Calculated properties

With r2SCAN+D3(BJ), we obtain for In3GaSe3S (space group #156) (under 4 GPa) a ΔV/V of -9.475 %.
With DFT (PBE), we obtain for Zr2Ge2SeO (space group #99) (in the Zr2Ge2SO lattice) (remark: doubtful) a density of electronic states g(E) within roughly 0.2 eV on either side of the Fermi level of 0.098 states/eV per atom.
With DFT (PBEsol), we obtain for Fe2P-type Pt2Ge (+0.75% [1-100] uniaxial strain) a density of electronic states g(E) within roughly 0.2 eV on either side of the Fermi level of 0.221 states/eV per atom.
Calculations on ScV2N2Br (space group #187) (+1.5% [1-100] uniaxial strain) with DFT (PBEsol) yield an average volume per atom of 12.7 Å^3/atom.
Calculations on HfSn3Se8 (space group #121) with DFT (PBE) yield an average volume per atom of 26.7 Å^3/atom.
Calculations on ZrNbMoN3 (space group #11) with MACE-MPA-0 (machine-learned potential) (remark: doubtful: it relaxed to a cell whose proportions differ from the given one's by over 8%) yield a lowest zone-center optical phonon frequency (negative if imaginary) of 19.91 1/cm.
With PBE+D2, we obtain for zinc-blende GaAs (space group #216) an average volume per atom of 22.3 Å^3/atom. In the lab, GaAs (F-43m) shows a volume of 22.59 Å³/atom (diffraction).
With PET-OMAD-S (machine-learned potential), we obtain for Mg3SnSe2Te2 (space group #47) (+2.25% [001] uniaxial strain) an average volume per atom of 24.8 Å^3/atom.